Task: estimate the r²SCAN+rVV10 result for Ca3Sn2Se2S3 [I4/mmm].
Answer: bulk modulus 58 GPa

Task: estimate the r2SCAN meta-GGA result for LiNiSn [Pnma].
Answer: density 6.05 g/cm³, cohesive energy 3.45 eV/atom and states at Fermi level 0.395 per eV per atom

Q: What does r2SCAN meta-GGA give for Si3(BO3)4 [I-43d]?
A: The bulk modulus is 25 GPa.

Task: estimate the the study of adsorption in HSE06 (starting from r²SCAN's structures) result for the (0001) surface plane of V3Ga2C2 [P63/mmc].
Answer: adsorption energy of CO by HSE06 -0.50 eV

Q: What does r2SCAN meta-GGA give for Cd3Be12PoTe14 [Imm2]?
A: The energy of formation is -0.4 eV/atom.

Q: What does r2SCAN meta-GGA give for Ta3V4Sn3C5 [R3m]?
A: The density is 9.67 g/cm³, the energy above competing phases is 116 meV/atom, the cohesive energy is 6.45 eV/atom and the states at Fermi level is 0.43 per eV per atom.

Q: What does r2SCAN meta-GGA give for Al2TeO6 [P-31m]?
A: The depth of the self-trapped hole's level is 1.66 eV and the hole self-trapping energy is 0.58 eV.

Q: What does r²SCAN+rVV10 give for HfMoCo2Si2 [Pmn21]?
A: The calculated band gap is 0.0 eV.

Task: estimate the G0W0 from r²SCAN result for sodium triborate (NaB3O5) [Pna21].
Answer: calculated band gap by G0W0 9.76 eV

Q: What does DFT (PBEsol) give for bixbyite alumina [Ia-3]?
A: The volume is 9 Å³/atom.
When Al2O3 (R-3c) is measured, the volume is 8.48 Å³/atom (diffraction).

Task: estimate the r2SCAN meta-GGA result for the (11-20) surface plane of Ni2Al2Si [P-3m1] (spin-unpolarized).
Answer: work function 4.8 eV

Task: estimate the r2SCAN meta-GGA result for the (010) surface plane of La2Hg5Ga3 [Cmmm].
Answer: work function 3.5 eV

Q: What does r2SCAN meta-GGA give for Ba6Al2Te3O18 [Immm]?
A: The density is 6.56 g/cm³, the energy above competing phases is 46 meV/atom and the cohesive energy is 5.10 eV/atom.

Task: estimate the r²SCAN+U+rVV10 result for TiGe2F8 [C2/c].
Answer: energy of formation -2.8 eV/atom

Task: estimate the HSE06 hybrid DFT result for orthorhombic indium vanadate.
Answer: calculated least direct gap 4.71 eV and calculated band gap with spin-orbit coupling 4.71 eV

Q: What does r2SCAN meta-GGA give for Mg2In12Sn10PTe23 [Imm2]?
A: The shear modulus is 18 GPa and the Young's modulus is 48 GPa.

Task: estimate the r2SCAN meta-GGA result for BePtBr6 [Ibam].
Answer: net moment 0.0 μB/atom

Q: What does RPBE give for the (100) surface plane of NaLiRh5Au5In20 [Cm]?
A: The adsorption energy of O by RPBE is 0.25 eV, the adsorption energy of CO by RPBE is -1.33 eV and the adsorption energy of O less that of CO by RPBE is 1.57 eV.

Task: estimate the r2SCAN meta-GGA result for NaGdO2 [I41/amd].
Answer: bulk modulus 100 GPa

Q: What does r²SCAN+U give for the (100) surface plane of BeNiAl3BO8 [Pmc21] (remark: may be polar)?
A: The surface energy is 2.2 J/m2.

Q: What does r2SCAN meta-GGA give for BaGe4O9 [Pca21]?
A: The depth of the self-trapped hole's level is 2.56 eV and the hole self-trapping energy is 1.06 eV.

Task: estimate the r²SCAN+rVV10 result for Ti5Fe2Ru8Sn2Si3 [I4/mmm].
Answer: volume 14 Å³/atom

Task: estimate the r2SCAN meta-GGA result for Gd8RuTa7O32 [C2].
Answer: density 8.60 g/cm³, energy above competing phases 7 meV/atom and cohesive energy 7.20 eV/atom

Task: estimate the the study of a defect (r²SCAN+rVV10, against HSE06's band edges) result for a Cl(Se) center in Y7As3Se6 [C2/m].
Answer: defect's formation energy in mid-gap, under the growth that favours it -0.75 eV

Task: estimate the DFT (PBEsol) result for Sc7Pd39BeSn8Si [Imm2].
Answer: density 9.75 g/cm³, energy above competing phases 67 meV/atom and states at Fermi level 0.22 per eV per atom

Task: estimate the r2SCAN meta-GGA result for Bi3Pd3O11 [Pn-3].
Answer: shear modulus 66 GPa and Young's modulus 173 GPa

Task: estimate the r²SCAN+rVV10 result for Cd2TeSe [I-42d].
Answer: net moment 0.0 μB/atom

Q: What does r2SCAN meta-GGA give for a dilute O impurity in Sc3Ti13C8 [R-3m]?
A: The heat of solution of O on C's site is -8.01 eV, the heat of solution of O on C's site at saturation is -1.46 eV and the change of volume by one atom of O on C's site is -4.9 Å³.

Task: estimate the HSE06 hybrid DFT result for copper gallium diselenide (CuGaSe2) [P2/m].
Answer: calculated band gap 1.4 eV
As measured, CuGaSe2 (I-42d) has a band gap of 1.68 eV (bulk).

Task: estimate the HSE06 hybrid DFT result for Zn2Ti3O8 [R-3m].
Answer: net moment 0.0 μB/atom

Task: estimate the r2SCAN meta-GGA result for Tc3P [I-4].
Answer: volume 13 Å³/atom

Task: estimate the HSE06 hybrid DFT result for Mg12O11(O2) [Cmme].
Answer: calculated least direct gap 4.69 eV